DFT results

Crystal & Symmetry & Case & measured & Method & Result \\
\hline
zinc(II) oxide & F$\bar{4}$3m, No. 216 & (111) biaxial strain, ε = +1% & unstrained ZnO (P63mc): volume 11.90 Å³/atom (298 K, diffraction) & RPBE & volume 13.0 Å³/atom \\
Sn$_{5}$Ge$_{3}$ & Cm, No. 8 & ordering with Cm symmetry, 75% of pairs unlike & - & GGA-PBEsol & volume 30.0 Å³/atom \\
TiCuAl$_{4}$ & Amm2, No. 38 & (001) biaxial strain, ε = -0.5% & - & DFT-LDA & electronic DOS in a window of about ±0.2 eV centered on the Fermi energy 0.340 states/eV per atom \\
ScCu$_{2}$ & I4/mmm, No. 139 & under 2.5 GPa pressure & - & GGA-PBEsol & volume 14.3 Å³/atom \\